DFT-r2SCAN run on In3TiGa5Sb9 (space group P1), dopants on nearby sites finished: M_tot per cell = 2 μ_B, maximum spin magnetic moment on a single atom = 0.985 μ_B, E_int of the pair (< 0 for attraction) = 0.001 eV
DFT-HSE06 run on MoPtPdNi (space group P4mm), (110) surface, 7.7-Å-thick slab (remark: doubtful: it includes the strain energy of another functional's geometry) finished: specific surface energy = 2.28 J m-2
DFT-PBEsol run on Cu7Si (space group Fm-3m), As substituting for Si, 1 in 4 finished: substitutional energy = 0.76 eV
PET-MAD-S 1.6 (machine-learned potential) run on CaSc4Pd5 (space group P4/mmm) finished: compression modulus = 86 GPa
DFT-PBEsol run on Ti3RuZn2 (space group P4/mmm) finished: formation enthalpy = -0.39 eV per atom
PBEsol+DMFT run on Y2CrMoCSi2 (space group Cm), (010) surface, 7.4-Å-thick slab finished: largest paramagnetic-state d-shell local moment at long times = 1.010 μ_B, largest instantaneous d-shell moment m_inst = 2.221 μ_B
r²SCAN+D3(BJ) run on ordered HfS0.25Se1.75 (space group P3m1), neutral point defect V_Se (site 4 of 7), 36-atom cell, μi = μi(pure element) finished: formation energy = 4.17 eV
rVV10 run on CoC4N2H8O4 (space group C2/m), nanosheet, 2 ML finished: total magnetic moment per atom = 0.16 Bohr magnetons per atom
DFT-r2SCAN run on InGa6P7 (space group Imm2), neutral point defect V_P (site 4 of 4), 28-site supercell finished: mean outward NN displacement Δr around the defect = -0.188 angstrom, maximum host-atom displacement = 0.474 angstrom
DFT (LDA) run on TaMo2S6, neutral Mo vacancy (site 1 of 2) in a sheet, 27-atom cell finished: WF = 6.07 eV
MS0 run on MgPb6S7 (space group C2/m) finished: computed band gap Eg = 1.02 eV
DFT-HSE06 run on K2SnTeO6 (space group R3) finished: lattice parameter along the a axis = 5.422 angstrom, unit-cell edge length c = 18.33 angstrom
DFT-PBEsol run on zircon-type ScAsO4 (space group I41/amd), (110) surface, 7.1 Å film finished: ionisation energy = 7.82 eV
BLYP run on ZrTi3Ge2 (space group Fmm2) finished: electronic DOS in a window of about ±0.4 eV centered on the Fermi energy = 1.085 states/eV per atom
HSE03 run on V15Rh (space group Pm-3m), neutral point defect Rh_V (site 2 of 4), 32-site supercell finished: electronic DOS in a window of about ±0.4 eV centered on the Fermi energy = 1.072 states/eV per atom
MS0 run on ZrV2Te6 (space group C2/m) (remark: doubtful: it includes the strain energy of another functional's geometry) finished: formation enthalpy = -0.56 eV per atom
optB88-vdW run on CV2 (space group P-3m1) finished: electronic DOS in a window of about ±0.4 eV centered on the Fermi energy = 0.652 states/eV per atom
DFT-PBEsol run on ordered HgSe0.5Te0.5 (space group P3m1), point defect P_Te (site 1 of 3), site fraction 1/9 finished: computed electronic gap between occupied and empty levels = 0.000 eV
SG4 run on Ba2MgAl7 (space group P-4m2), point defect Ag_Mg, site fraction 1/4 finished: electronic DOS in a window of about ±0.4 eV centered on the Fermi energy = 0.315 states/eV per atom
DFT-r2SCAN run on galena (PbS) (space group Fm-3m) finished: Hill shear modulus = 32.24 GPa, Hill Young's modulus EH = 81.57 GPa, elastic stiffness coefficient c11 = 138.4 GPa, elastic stiffness coefficient c12 = 17.64 GPa, elastic stiffness coefficient c44 = 20.60 GPa, Poisson's ratio (Voigt–Reuss–Hill average) = 0.265; vs observed: shear modulus 31.9 GPa (galena, single crystal, 298 K), Young's modulus 70.2 GPa (300 K, ultrasonic pulse-echo), C11 124 GPa, C12 28.9 GPa (galena, 298 K), C44 23 GPa (300 K), Poisson's ratio 0.267 (treated as isotropic solid)
DFT-PBEsol run on FePd5Cu6 (space group Immm), (001) surface, 17.2-Å-thick slab finished: WF = 4.99 eV
DFT (LDA) run on BaMgAsH (space group P4/nmm) (remark: without LO-TO splitting) finished: highest optical phonon frequency at Γ = 829 cm-1
DFT-PBEsol run on Ru2NiAl3 (space group P4/mmm) finished: formation enthalpy = -0.67 eV per atom
DFT-PBEsol run on Hf2PtSi2 (space group P4/mbm) finished: volume per atom = 16.1 Å^3/atom